Relaxed structures from a DFT study of GaAs (F-43m) with Cl on 3.12% of the As sites (6.9×10²⁰ cm⁻³); periodic array of neutral dopants, at the undoped r2SCAN lattice

They can include metastable forms, forms that only their symmetry keeps from distorting, and reference structures, such as a clean host or a free molecule. Many lattices were held, and may come from another functional.

A doped cell (31 As, 1 Cl and 32 Ga atoms), relaxed in r2SCAN on the undoped crystal's lattice:
64
Lattice="11.336 0 0 0 11.336 0 0 0 11.336" pbc="T T T"
Ga 5.669 5.667 0.001
Ga 2.833 8.503 0.001
As 1.431 1.402 1.403
As 7.071 1.432 1.403
As 4.246 4.252 1.416
As 9.904 4.265 1.403
As 1.418 7.08 1.416
As 7.084 7.09 1.416
As 4.256 9.918 1.416
As 9.934 9.905 1.403
Ga 0.112 2.946 2.722
Ga 8.389 11.223 2.722
Ga 2.849 -0.001 2.833
Ga 5.653 2.835 2.833
Ga 2.842 5.676 2.832
Ga 8.501 5.683 2.833
Ga 0.001 8.487 2.833
Ga 5.66 8.494 2.832
As 7.071 4.265 4.236
As 1.431 9.905 4.236
As 4.251 1.417 4.251
Cl 9.919 1.417 4.251
As 1.431 4.265 4.266
As 4.251 7.085 4.251
As 9.919 7.085 4.251
As 7.071 9.905 4.266
Ga 5.653 -0.001 5.669
Ga 2.849 2.835 5.669
Ga 0.001 5.683 5.669
Ga 5.66 5.676 5.669
Ga 2.842 8.494 5.669
Ga 8.501 8.487 5.669
Ga 8.389 2.946 5.78
Ga 0.112 11.223 5.78
As 1.431 1.432 7.099
As 7.071 1.402 7.099
As 4.256 4.252 7.086
As 9.934 4.265 7.099
As 1.418 7.09 7.086
As 7.084 7.08 7.086
As 4.246 9.918 7.086
As 9.904 9.905 7.099
Ga 8.501 -0.001 8.517
Ga 0.001 2.835 8.517
Ga 5.66 2.835 8.51
Ga 2.833 5.667 8.501
Ga 8.5 5.676 8.51
Ga 0.002 8.494 8.51
Ga 5.669 8.503 8.501
Ga 2.842 11.334 8.51
As 4.251 1.417 9.919
As 9.919 1.417 9.919
As 1.418 4.252 9.924
As 7.084 4.252 9.914
As 4.251 7.085 9.919
As 9.919 7.085 9.919
As 1.418 9.918 9.914
As 7.084 9.918 9.924
Ga 0.001 -0.001 11.321
Ga 2.842 2.835 11.328
Ga 8.501 2.835 11.321
Ga 0.002 5.676 11.328
Ga 8.5 8.494 11.328
Ga 5.66 11.334 11.328

A doped cell (31 As, 1 Cl and 32 Ga atoms), relaxed in r2SCAN on the undoped crystal's lattice:
64
Lattice="11.336 0 0 0 11.336 0 0 0 11.336" pbc="T T T"
Ga 5.671 0.005 0.003
Ga 5.665 5.671 0.015
Ga 11.331 5.666 0.003
Ga 2.841 8.497 -0.001
As 9.938 9.851 1.349
As 1.485 1.4 1.35
As 7.077 1.46 1.434
As 4.25 4.249 1.424
As 9.875 4.259 1.434
As 1.42 7.076 1.417
As 7.087 7.087 1.425
As 4.259 9.919 1.418
Ga 0.172 2.951 2.662
Ga 8.387 11.164 2.661
Ga 2.864 0.007 2.841
Ga 2.833 5.664 2.843
Ga 5.672 8.505 2.842
Ga 11.331 8.471 2.84
Ga 5.684 2.899 2.891
Ga 8.438 5.653 2.892
Cl 10.498 0.838 3.671
As 1.485 9.851 4.234
As 4.269 1.421 4.257
As 7.108 4.228 4.341
As 1.402 4.256 4.296
As 4.262 7.075 4.255
As 9.916 7.068 4.257
As 7.082 9.934 4.296
Ga 8.745 2.59 5.422
Ga 5.686 0.055 5.733
Ga 2.859 2.832 5.668
Ga 5.676 5.66 5.663
Ga 11.281 5.651 5.734
Ga 2.871 8.465 5.681
Ga 8.506 8.477 5.67
Ga 0.173 11.163 5.785
As 1.401 1.46 7.093
As 7.11 1.507 7.061
As 9.83 4.226 7.061
As 4.247 4.262 7.098
As 1.411 7.085 7.085
As 7.075 7.089 7.098
As 4.252 9.925 7.083
As 9.877 9.934 7.095
Ga 2.834 0.006 8.499
Ga 8.438 0.056 8.487
Ga 5.677 2.826 8.494
Ga 11.28 2.899 8.487
Ga 2.821 5.672 8.508
Ga 8.511 5.659 8.496
Ga 5.663 8.515 8.507
Ga 11.333 8.504 8.503
As 4.261 1.418 9.911
As 9.915 1.421 9.902
As 1.41 4.25 9.921
As 7.075 4.261 9.924
As 4.253 7.083 9.92
As 9.919 7.076 9.91
As 1.422 9.918 9.914
As 7.086 9.925 9.92
Ga 11.332 0.006 11.306
Ga 2.871 2.846 11.299
Ga 8.504 2.832 11.313
Ga 8.489 8.465 11.299

A doped cell at another concentration (Ga16As15Cl), relaxed in r2SCAN on the undoped crystal's lattice:
{"group": "I-43m", "cell": {"a": 11.336}, "sites": [["As", "6b", 0, 0, 0.5], ["As", "24g", 0.0017, 0.2509, 0.2509], ["Cl", "2a", 0, 0, 0], ["Ga", "8c", 0.1345, 0.1345, 0.8655], ["Ga", "24g", 0.1238, 0.3754, 0.6246]]}

A doped cell at another concentration (Ga16As15Cl), relaxed in r2SCAN on the undoped crystal's lattice:
{"group": "R3m", "cell": {"a": 16.031, "c": 9.817}, "sites": [["As", "9b", 0.0858, 0.1715, 0.1705], ["As", "9b", 0.1649, 0.0824, 0.8366], ["As", "9b", 0.1675, 0.3349, 0.8304], ["As", "18c", 0.0021, 0.2511, 0.4976], ["Cl", "3a", 0, 0, 0.5209], ["Ga", "3a", 0, 0, 0.1078], ["Ga", "9b", 0.085, 0.17, 0.9207], ["Ga", "9b", 0.1673, 0.3345, 0.5822], ["Ga", "9b", 0.1809, 0.0904, 0.592], ["Ga", "18c", 0.0005, 0.2508, 0.2477]]}

A doped cell at another concentration (Ga16As15Cl), relaxed in r2SCAN on the undoped crystal's lattice:
{"group": "R3m", "cell": {"a": 16.031, "c": 9.817}, "sites": [["As", "9b", 0.0007, 0.5003, 0.5004], ["As", "9b", 0.0846, 0.1691, 0.161], ["As", "9b", 0.1607, 0.0803, 0.8369], ["As", "18c", 0.0843, 0.4158, 0.1728], ["Cl", "3a", 0, 0, 0.4012], ["Ga", "3a", 0, 0, 0.7086], ["Ga", "9b", 0.0921, 0.1842, 0.4061], ["Ga", "9b", 0.1674, 0.3349, 0.0802], ["Ga", "9b", 0.169, 0.0845, 0.0827], ["Ga", "18c", 0.0873, 0.4181, 0.4249]]}

A doped cell at another concentration (15 As, 1 Cl and 16 Ga atoms), relaxed in r2SCAN on the undoped crystal's lattice:
32
Lattice="-5.668 5.668 5.668 5.668 -5.668 5.668 5.668 5.668 -5.668" pbc="T T T"
Ga 5.693 2.918 -2.788
As 1.511 4.349 -1.367
Ga 2.942 2.852 -0.026
Ga 3.291 8.042 0.289
As 1.502 1.385 1.286
As 7 1.453 1.284
As 4.257 -1.402 1.516
As 4.245 4.239 1.51
As 1.399 7.079 1.516
Ga 8.33 -0.168 2.466
Ga 0.172 3.007 2.468
Ga 5.743 -2.763 2.918
Ga 2.749 -0.027 2.879
Ga 5.753 2.863 2.877
Ga -2.86 5.581 2.878
Ga 2.763 5.596 2.919
Cl -1.408 1.41 3.29
As 4.249 1.421 4.176
As -1.421 7.086 4.178
As 1.32 4.159 4.303
As 1.189 -1.19 4.374
As -4.023 4.022 4.376
Ga 2.753 -2.752 5.556
Ga 5.68 0.115 5.641
Ga 2.815 2.725 5.642
Ga -0.114 5.654 5.645
Ga -0.486 0.487 5.96
As 4.218 -1.332 6.952
As 4.282 4.165 6.954
As 1.43 1.42 7.179
As -1.415 1.416 9.906
Ga 0.08 -0.081 11.231

A doped cell (31 As, 1 Cl and 32 Ga atoms), relaxed in r2SCAN on the undoped crystal's lattice:
64
Lattice="11.336 0 0 0 11.336 0 0 0 11.336" pbc="T T T"
Ga 5.669 5.667 0.009
Ga 2.833 8.503 0.009
As 1.508 1.389 1.32
As 6.994 1.445 1.32
As 9.891 4.342 1.32
As 9.947 9.828 1.32
As 4.297 4.245 1.457
As 7.091 7.039 1.457
As 1.411 7.131 1.457
As 4.205 9.925 1.457
Ga 0.199 3.033 2.493
Ga 8.303 11.137 2.493
Ga 2.849 5.683 2.83
Ga 5.653 8.487 2.83
Ga 5.738 2.857 2.908
Ga 8.479 5.598 2.908
Ga 0.023 8.572 2.908
Ga 2.764 11.313 2.908
Cl 9.919 1.417 3.269
As 4.251 1.417 4.241
As 1.405 4.239 4.243
As 9.919 7.085 4.241
As 7.097 9.931 4.243
As 4.251 7.085 4.272
As 7.302 4.034 4.39
As 1.2 10.136 4.39
Ga 5.753 5.583 5.616
Ga 2.749 8.587 5.616
Ga 5.663 0.015 5.666
Ga 2.839 2.819 5.666
Ga 11.321 5.673 5.666
Ga 8.517 8.497 5.666
Ga 10.866 0.47 5.921
Ga 8.972 2.364 5.921
As 7.077 1.367 7.132
As 1.425 1.467 7.132
As 4.258 4.26 7.054
As 9.969 4.259 7.132
As 1.426 7.092 7.054
As 7.076 7.078 7.054
As 4.244 9.91 7.054
As 9.869 9.911 7.132
Ga 5.674 2.847 8.471
Ga 2.851 5.685 8.48
Ga 8.489 5.662 8.471
Ga 0.013 8.508 8.471
Ga 5.651 8.484 8.48
Ga 2.828 11.323 8.471
Ga 0.075 2.909 8.577
Ga 8.427 11.261 8.577
As 4.251 1.417 9.857
As 9.919 1.417 9.882
As 7.076 4.26 9.902
As 4.251 7.085 9.923
As 9.919 7.085 9.857
As 1.426 9.91 9.902
As 1.477 4.311 9.981
As 7.025 9.859 9.981
Ga 11.329 0.007 11.286
Ga 2.926 2.849 11.314
Ga 8.509 2.827 11.286
Ga 0.015 5.76 11.314
Ga 8.487 8.41 11.314
Ga 5.576 11.321 11.314
